First-principles data

| crystal | symmetry | system | theory | remark | result | experiment |
|---|---|---|---|---|---|---|
| Cd2La2CuAgP4 | Cm | on the lattice of Mg2La2CuAgP4 | r2SCAN meta-GGA | - | lowest zone-center optical phonon frequency (negative if imaginary) 65.97 cm-1 | - |
| Zr8Rh3Ni | P422, #89 | - | r2SCAN meta-GGA | - | volume per atom 19.4 Å^3/atom | - |
| Cd2SSe | I-42d | - | B3LYP+SOC | - | calculated minimum direct band gap 1.768 eV | - |
| ZnCu2SiSSe3 | Cm, #8 | - | HSE06 hybrid DFT | - | enthalpy of formation -0.58 eV atom⁻¹ | - |
| Zn3CdMgS5 | R3m, #160 | +1% uniaxial strain along [1-100] | MACE-MPA-0 (machine-learned potential) | - | volume per atom 22.0 Å^3/atom | - |
| LiNa3H4S4 | P1, #1 | on the lattice of Na3LiH4Se4 | DFT (PBEsol) | - | lowest zone-center optical phonon frequency (negative if imaginary) 65.33 cm-1; ⟨ε∞⟩ 2.677; direction-averaged n(0) 1.636 | - |
| Zn5S3Te2 | Imm2, #44 | - | DFT-LDA | - | orientationally averaged effective hole mass (harmonic average) 0.379 m_e | - |
| TiK2H6 | P-62m, #189 | - | WC | - | elastic stiffness constant C13 10.35 GPa; elastic stiffness constant C33 122.5 GPa; elastic stiffness constant C44 20.87 GPa; ν_VRH 0.229; polycrystalline P-wave velocity 5.964 km/s; speed of sound (shear waves, polycrystal) 3.535 km/s | - |
| Pt8Sc | I4/mmm, #139 | - | r2SCAN meta-GGA | - | enthalpy of formation -0.52 eV atom⁻¹ | - |
| Ga4InMgO8 | F-43m, #216 | - | r2SCAN meta-GGA | - | enthalpy of formation -2.04 eV atom⁻¹ | - |
| NbIrCo2 | P4/mmm | +1.6% biaxial strain in the (110) plane | HSEsol | - | volume per atom 12.7 Å^3/atom | - |
| AlInGa2S4Se2 | P1 | +0.8% uniaxial strain along [010] | DFT (PBEsol) | - | E(ε) − E(0) 0.195 meV atom⁻¹; applied uniaxial stress (σ > 0 for tension) 0.340 GPa | - |
| GeSi4C5 | I-4m2 | - | GFN1-xTB (tight binding) | - | elastic stiffness constant C33 319.6 GPa; elastic stiffness constant C44 167.4 GPa; ν_VRH 0.226; HV (empirical estimate) 19.89 GPa; polycrystalline P-wave velocity 10.24 km/s; speed of sound (shear waves, polycrystal) 6.091 km/s | - |
| CSe | Pnma | at 0.5 GPa | r2SCAN+D3(BJ) | - | lowest zone-center optical phonon frequency (negative if imaginary) -29.01 cm-1 | - |
| W3PN2 | R32, #155 | - | HSE06 hybrid DFT | doubtful: it includes the strain energy of another functional's geometry | enthalpy of formation 0.11 eV atom⁻¹ | - |
| VInO4-III | - | +2.25% shear strain between [010] and [001] | BLYP | without LO-TO splitting | highest phonon wavenumber at q = 0 (without LO–TO splitting) 893 cm-1 | unstrained VInO4 (Cmcm): highest zone-centre phonon 918 cm⁻¹ (Raman) |